Compound	Space group	Case	Theory	Volume [Å³ per atom]	measured
rutile germanium dioxide	-	under biaxial strain of -2.4% in the (001) plane	GGA-PBEsol	9	unstrained GeO2 (P42/mnm): volume = 9.20 Å³/atom (diffraction)
face-centered tetragonal indium	-	under 4 GPa pressure	GGA-PBEsol	24	In (I4/mmm) at ambient pressure: volume = 26.14 Å³/atom (diffraction)
Ta2HfC3	I4/mmm	-	r²SCAN	12	-
AuMo3	Fm-3m	-	LDA	16	-